{"formula": "ZnNiF6", "sg": "R-3", "xc": "r2SCAN", "mass density [g/cm³]": 4.47, "energy relative to competing phases [meV/atom]": -99, "cohesive energy E_c [eV per atom]": 3.48}
{"formula": "Cd3IBr5", "sg": "Cm", "xc": "HSE06+D3", "V/N [Å³ per atom]": 29}
{"formula": "B2BeO5Zn", "sg": "P21/c, monoclinic", "xc": "r2SCAN", "V/N [Å³ per atom]": 10}
{"formula": "GaGe2PtSr2", "sg": "P3m1, trigonal", "xc": "r²SCAN+rVV10, from the Fermi surface", "mean plasma frequency [eV]": 3.40}
{"formula": "indium(III) telluride", "sg": "Pmmn, orthorhombic", "observed": "In2Te3 (α, F-43m): hole mass 1.23 m_e (334 K, Hall effect)", "xc": "r²SCAN+rVV10", "m_h* along the heaviest direction [mₑ]": 13.84, "VB1–VB2 splitting at the VBM [eV]": 0.07, "minimum energy separation to the next conduction band for states near the CBM [eV]": 0.20, "smallest separation ΔE_min to the next band for near-edge hole states [eV]": 0.00, "mean valence-band hole mass parallel to the layers [mₑ]": 0.46}
{"formula": "BeTi2", "sg": "I4/mcm, tetragonal", "xc": "r2SCAN", "mass density [g/cm³]": 4.13, "energy relative to competing phases [meV/atom]": 48, "cohesive energy E_c [eV per atom]": 4.47, "N(E_F) [per eV per atom]": 0.46}
{"formula": "AgAl2AsSe2", "sg": "I-4m2", "xc": "HSE06", "theoretical bandgap energy [eV]": 1.9}
{"formula": "rubidium tribromide", "sg": "P21, monoclinic", "xc": "r²SCAN+rVV10", "mass density [g/cm³]": 3.84, "energy relative to competing phases [meV/atom]": 19, "cohesive energy E_c [eV per atom]": 2.36}
{"formula": "Ba2CrN3", "sg": "P-1, triclinic", "xc": "r²SCAN+rVV10", "net magnetization [μB/atom]": 0.0}
{"formula": "Cl6Pb2Sr", "sg": "P-62m, hexagonal", "xc": "HSE06", "theoretical smallest direct band-gap energy E_g,dir [eV]": 4.23}
{"formula": "Ba2S6TiZr", "sg": "I4/m, tetragonal", "xc": "derived from perturbation theory for the dielectric response (r²SCAN)", "maximum principal refractive index n_max": 3.40, "largest principal component of the Born dynamical charge on zirconium [e]": 8.59}
{"formula": "BrClRb", "sg": "I4/mmm, tetragonal", "xc": "r²SCAN's bands with HSE06's correction to the gap (with spin-orbit coupling)", "theoretical SOC-corrected band gap [eV]": 3.21}
{"formula": "germanium dibromide", "sg": "R-3m, rhombohedral", "xc": "HSE06", "theoretical smallest direct band-gap energy E_g,dir [eV]": 3.00}
{"formula": "ScAlSe3", "sg": "Ama2", "xc": "a calculation of effective masses (r²SCAN on HSE06+D3's structure, without spin-orbit coupling)", "hole effective mass in the lightest direction [mₑ]": 0.24, "m_h* along the heaviest direction [mₑ]": 2.51, "VB1–VB2 splitting at the VBM [eV]": 0.20, "minimum energy separation to the next conduction band for states near the CBM [eV]": 0.05, "smallest separation ΔE_min to the next band for near-edge hole states [eV]": 0.10, "energy separation between the CBM and the opposite-spin conduction band edge [eV]": 0.00}
{"formula": "AsNbV", "sg": "P-62m, hexagonal", "xc": "r2SCAN", "E_form [eV per atom]": -0.6}
{"formula": "AgHoSb2", "sg": "P4/nmm, tetragonal", "xc": "PBEsol", "smallest principal plasma frequency [eV]": 2.95, "maximum directional plasma frequency ω_p,max [eV]": 5.68, "rms electron velocity at the Fermi level [10⁵ m/s]": 8.70, "ρλ product [10⁻¹⁶ Ω m²]": 19.6, "(ρλ)_min (best transport axis) [10⁻¹⁶ Ω m²]": 15.5, "ρ_0λ along the worst transport axis [10⁻¹⁶ Ω m²]": 41.1}
{"formula": "AuCl3Rb4", "sg": "P4/mmm, tetragonal", "xc": "HSE06", "theoretical bandgap energy [eV]": 2.8}
{"formula": "Al3Cu", "sg": "P4/mmm, tetragonal", "xc": "r²SCAN+rVV10", "maximum directional plasma frequency ω_p,max [eV]": 9.85, "largest minus smallest principal plasma frequency [eV]": 1.80}
{"formula": "AlBa6Si5", "sg": "Amm2, orthorhombic", "xc": "r2SCAN", "rms electron velocity at the Fermi level [10⁵ m/s]": 3.46}
{"formula": "In2SnTe4Zn", "sg": "P3m1, trigonal", "xc": "r2SCAN", "electronic dielectric constant": 12.23}
{"formula": "H4PdRb2", "sg": "I4/mmm, tetragonal", "xc": "r²SCAN+rVV10", "net magnetization [μB/atom]": 0.0}
{"formula": "Hg3Rb2S4", "sg": "Ibam, orthorhombic", "xc": "HSE06", "theoretical bandgap energy [eV]": 2.7}
{"formula": "Ga5Zr3", "sg": "Cmcm, orthorhombic", "xc": "r2SCAN", "E_form [eV per atom]": -0.7}
{"formula": "magnesium indium sulfide", "sg": "Imma, orthorhombic", "observed": "MgIn2S4 (Fd-3m): volume 21.80 Å³/atom (diffraction)", "xc": "r2SCAN", "V/N [Å³ per atom]": 22}